Computed values

perovskite YGaO₃ | BEEF-vdW | calculated maximum bandgap in the neighbourhood of the Fermi energy: 4.165 eV | calculated HOMO-LUMO gap: 4.165 eV
BaV₃O₈ (space group P2₁/m, #11) | HSE06 hybrid DFT (remark: doubtful) | calculated maximum bandgap in the neighbourhood of the Fermi energy: 2.797 eV
Cd₂HgS₂Te (space group I-4m2, #119), Sb replacing Te, substitution level 1/5 | HSE06 hybrid DFT | calculated maximum bandgap in the neighbourhood of the Fermi energy: 0.290 eV | calculated HOMO-LUMO gap: 0.000 eV | total spin moment ms of the cell: 1 μB | max. atomic spin moment ms: 0.275 μB
potassium tetrabromozincate (space group P2₁/m, #11), Cu replacing Zn, 12.5% Cu doping | PBE0-1/3 (remark: doubtful) | calculated maximum bandgap in the neighbourhood of the Fermi energy: 3.651 eV
Mg₂Co₃CuO₈ (space group R3m, #160), neutral Cu antisite on the Mg site (4-fold site), 28-site supercell | HSE06 hybrid DFT | calculated maximum bandgap in the neighbourhood of the Fermi energy: 1.169 eV | calculated HOMO-LUMO gap: 0.525 eV | total spin moment ms of the cell: 5 μB | max. atomic spin moment ms: 0.809 μB
Ti₂Sn₃S₈Se₂ (space group P3m1, #156), neutral vacant S site (site 2 of 8), 45-site supercell | r2SCAN0 | calculated maximum bandgap in the neighbourhood of the Fermi energy: 1.548 eV | calculated HOMO-LUMO gap: 1.548 eV
LiAgGa2Se4 (space group I-4), neutral Se-on-Ag antisite, 32-atom cell | r2SCAN50 | calculated maximum bandgap in the neighbourhood of the Fermi energy: 3.793 eV | calculated HOMO-LUMO gap: 3.793 eV | total spin moment ms of the cell: 1 μB | max. atomic spin moment ms: 0.490 μB; vs measured: undoped Li0.5Ag0.5GaSe2 (alloy, I-42d): band gap 2.2 eV
Ga3P2As (space group Cc), neutral Cu interstitial, 36-atom cell | HSE06 hybrid DFT | calculated maximum bandgap in the neighbourhood of the Fermi energy: 1.633 eV | calculated HOMO-LUMO gap: 0.000 eV
Be₂SnSiP₄ (space group I-4, #82) | AK13 | calculated maximum bandgap in the neighbourhood of the Fermi energy: 1.619 eV | calculated HOMO-LUMO gap: 1.619 eV
gamma-germanium(IV) nitride (space group Fd-3m, #227), Be replacing Ge (6-fold site), substitution level 1/12 | DD-r2SCANH | calculated maximum bandgap in the neighbourhood of the Fermi energy: 3.497 eV | calculated HOMO-LUMO gap: 3.497 eV
NaIn₂GaI₄ (space group P2/m, #10) | DD-RSH-CAM | calculated maximum bandgap in the neighbourhood of the Fermi energy: 1.810 eV | calculated HOMO-LUMO gap: 1.810 eV
Sc4In3N7 (space group R3) | DFT (PBEsol) | calculated maximum bandgap in the neighbourhood of the Fermi energy: 1.790 eV | calculated HOMO-LUMO gap: 1.790 eV
Cs₂NaInH₆ (space group Fm-3m, #225) | HSE06 hybrid DFT | calculated maximum bandgap in the neighbourhood of the Fermi energy: 2.298 eV | calculated HOMO-LUMO gap: 2.298 eV
α-vanadium(V) oxide, Te replacing vanadium, substitution level 1/8 | HISS (remark: doubtful) | calculated maximum bandgap in the neighbourhood of the Fermi energy: 2.830 eV; vs measured: undoped V2O5 (Pmmn): band gap 2.3 eV
InGaAl₂P₄ (space group P222₁, #17), neutral P antisite on the In site, 32-site supercell | DFT-LDA | calculated maximum bandgap in the neighbourhood of the Fermi energy: 0.267 eV | calculated HOMO-LUMO gap: 0.000 eV
BaInSnH (space group P3m1, #156) | DFT (PBEsol) | calculated maximum bandgap in the neighbourhood of the Fermi energy: 0.410 eV | calculated HOMO-LUMO gap: 0.410 eV